DFT results

Calculations on In4SbP3 [P-4m2] (gap: HSE06, wavelength: 589, thickness: 500) with r2SCAN with independent particles and HSE06's gap, at long wavelengths yield a static refractive index in the independent-particle approximation of 3.32 and a long-wavelength birefringence in the independent-particle approximation of 0.054. Calculations on Zr3Cr2Ga3 [P63/mcm] with PBEsol yield a cell volume per atom of 17 Å³ per atom. Calculations on Mn2CrWO6 [P1] with r2SCAN+U yield a ρ_calc of 6.55 g/cm³. With r2SCAN+U, we obtain for CoPd2Cl6 [C2/m] a cell volume per atom of 23 Å³ per atom. Calculations on V3TeBr7 [P1] with r2SCAN+U+rVV10 yield a ρ_calc of 4.63 g/cm³ and a formation energy with respect to competing phases of 126 meV per atom. Calculations on (N4H4)(Cl2)2 [P-1] with rev-vdW-DF2 yield a ρ_calc of 1.86 g/cm³. With r2SCAN, we obtain for MnRuSi [P-62m] a largest local moment of 3.69 Bohr magnetons, a net magnetization of 1.17 T, an absolute spin polarisation at the Fermi level of 17 % and a min(E_non-FM) − EFM of 60 meV per magnetic atom. Calculations on cubic CsMnF3 [Pm-3m] (start: HSE06) with DFT (HSE06) yield a HSE06 band gap before the G0W0 quasiparticle correction of 6.04 eV. Calculations on InGa4BiSb4 [I-4] with r2SCAN+rVV10 yield a cell volume per atom of 30 Å³ per atom. Calculations on CaBeF4 (calcium fluoroberyllate) [P21/c] with DD-r2SCANH yield a smallest vertical gap relative to the band gap Eg, both from DD-r2SCANH of 0.00 eV. Calculations on Li4CrBr6F [F-43m] with r2SCAN+U yield a ρ_calc of 3.17 g/cm³ and a formation energy with respect to competing phases of 63 meV per atom. Calculations on Mn3O4 (manganese(II,III) oxide) [C2/c] with r2SCAN+U yield a ΔHf of -1.9 eV atom⁻¹. Experimentally, Mn3O4 (I41/amd) has a formation enthalpy of -1386 kJ/mol, or -2.052 eV/atom (298 K). With r2SCANh, we obtain for Nowotny–Juza LiMgAs a calculated bandgap energy of 2.2 eV. With r2SCAN+rVV10, we obtain for KLuMnSe3 [Cmcm] a ΔHf of -1.6 eV atom⁻¹. Calculations on Ba3Hf2GeO9 [P-3m1] with r2SCAN yield a r2SCAN high-frequency relative permittivity of 4.38. Calculations on Sr2NiTeO6 [I4/m] with r2SCAN yield a cell volume per atom of 12 Å³ per atom. In the lab, Sr2NiTeO6 (C2/m) shows a volume of 12.34 Å³/atom (diffraction).